In experiments on CaMg2Bi2 (P-3m1), the thermal conductivity is 2.91 W/(m K) (polycrystal, 295 K, less the electrons' part, measured total less Wiedemann-Franz electronic part). According to Boltzmann equation in PBEsol, CaMg2Bi2 in P-3m1 (temperature: 300) has an average phonon thermal conductivity at 300 K from Boltzmann transport with the PBEsol functional of 3.95 W/(m·K), a lowest directional κL at 300 K from the PBEsol phonon Boltzmann transport equation of 3.84 W/(m·K), a ratio of highest to lowest directional lattice thermal conductivity at 300 K from the Boltzmann transport equation with PBEsol of 1.09, a mean relative phonon linewidth at 300 K (BTE, PBEsol) of 1.71 % and a ratio of off-diagonal to total phonon thermal conductivity at 300 K in a PBEsol BTE calculation of 1.50 %.

According to optB86b-vdW, Pt4Ag intermetallic in No. 166 has a ΔEf of 0.00 eV atom⁻¹.

At the r2SCAN with the coupling to phonons level, the titanium vanadium carbide Ti2VC3 in No. 71 shows a Sommerfeld constant from r2SCAN with any spin-orbit coupling correction included of 7.41 mJ/(mol K²).

At the r2SCAN level, rock-salt LaO shows a bulk modulus B of 135 GPa.